Crystal  Symmetry  Case  Method  Remark  Result  experiment
the reaction SiH3OC(CH3)(CHC(CH3)(O))* → acac* + SiH3* on Mo(110)  -  acac: acetylacetonate  harmonic transition-state theory on rev-vdW-DF2  this method missed its lab check on barriers; it probably has a faster way to split  log10 of the backward rate constant in s⁻¹ (300 °C, per site at unit coverages) 4.6; log10 of the reaction probability per collision from the gas (300 °C) 0.0  -
Cu_3 adsorbed on TMS-functionalized α-cristobalite SiO₂(101) (2.4 O-TMS and 2.4 OH groups per nm²)  -  unreacted with the surface  DFT (PBEsol)  the same calculation in r2SCAN+rVV10 missed its lab check; may include a change of the surface itself; an atom lies within the surface; the flat form isn't level  energy of the heaped or upright form less the flat-lying form -0.18 eV  -
added hydrogen atom in amorphous WSi₂  -  mean over cells, most stable site half filled in equilibrium with ideal H2 gas  RPBE on rescaled r2SCAN geometries  not checked against measurements; a cell of the glass isn't fully settled; a learned potential made the glass  log10 of the gas pressure in bar (25 °C) 12.2; log10 of the gas pressure in bar (100 °C) 11.1; log10 of the gas pressure in bar (400 °C) 9.1  -
polar o-phase (Pca21) HfO₂ (100) film with 6 layers of metal ions and vacuum on both sides  -  polar axis c, with 2 HCl taken up on each face per 25 Å² cell  r2SCAN+rVV10  not checked against measurements; sensitive to the arrangement of H; the k-mesh can miss a band edge  ionisation energy (mean of both faces) 7.92 eV; electron affinity (mean of both faces) 3.84 eV; calculated band gap (counting any surface states) 4.08 eV  -
copper dialuminide  No. 140  free-standing 0.99 nm thick (110) film, 9 atomic layers, both faces Al-terminated and cut 1.35 Å above the next Al layer, with 4.9 N atoms/nm² adsorbed in an ordered layer on the top face, 300 K, current along [1-1-1]  RPBE on rescaled r2SCAN geometries  not checked against measurements  ballistic conductance per width (Fermi level shifted by -0.2 eV) 6.96 G₀/nm; ballistic conductance per width (Fermi level shifted by -0.1 eV) 6.63 G₀/nm; ballistic conductance per width (Fermi level shifted by +0.1 eV) 7.63 G₀/nm; ballistic conductance per width (Fermi level shifted by +0.2 eV) 7.74 G₀/nm  -
reaction of adsorbed cyclo[CH(O)CHCHCHCH] with adsorbed O to adsorbed cyclo[CCHCH(O)CHCH] and OH on Ir(211)  -  -  optB88-vdW//rev-vdW-DF2  not checked against measurements  reaction energy (each species adsorbed separately) 0.73 eV  -
clean TiN(100)  -  reaction IMe → C5H7N2* + H* (by C-H scission, with the H going to the surface's N; IMe = 1,3-dimethylimidazol-2-ylidene), 1.16 nm² cell  r2SCAN+rVV10  -  Bader charge of the reacting Ti atom at the transition state 1.85 e; Bader charge of the reacting N atom at the transition state -1.73 e; Bader charge of the reacting C atom at the transition state 0.03 e; Bader charge of the reacting H atom at the transition state 0.35 e  -
gas-phase dissociative ionization e⁻ + AlEt2 → AlEt⁺ + C2H5 + 2 e⁻  -  -  B2GP-PLYP-D3(BJ)//ωB97X-D3(BJ)  not checked against measurements  thermochemical threshold energy at 0 K 9.03 eV  -
hydrogen interstitial near the heterointerface of an amorphous HfO₂ film on amorphous InGaZn₄O₇  -  6.4 Å into the amorphous InGaZn4O7 from interface 2, bonded to 1 O at charge +1, bonded to 1 Ga at charge -1  HISS  one site in one model; a metastable level in HSE06; the same calculation in HSE06 missed its lab check  transition level above valence band of amorphous InGaZn4O7 (0/-1) 2.12 eV  -
added hydrogen atom in amorphous Ti₃₇Al₂₇C₃₆  -  in one cell, at the highest saddle of the easiest endless path, with nearby atoms Al 1.78, Ti 1.89, Ti 2.19 Å away, without zero-point energy  PBEsol on rescaled r2SCAN geometries  not checked against measurements; for H in metallic glasses such barriers are mostly above the measured ones; a learned potential made the glass  activation energy of permeation (per atom, from H2 gas) 0.43 eV; activation energy of diffusion 0.79 eV  -
gas-phase reaction CoCp(CO)2 + Si(OH)(NH2)3 → Co(OSi(NH2)3)(CO)2 + CpH  -  second reactant: a molecular model of a silanol on nitride; surface modeled: silicon nitride  ωB97M-V//ωB97X-D3(BJ)  not checked against measurements; another of the model's groups binds in the highest saddle, which may lie too low  activation enthalpy at 298 K (from separated reactants, triplet path) 75.5 kJ/mol  -
dimolybdenum nitride  No. 141  -  r2SCAN meta-GGA  -  energy of formation -0.32 eV/atom  formation enthalpy = -69.61 kJ/mol (powder, 298 K, combustion calorimetry)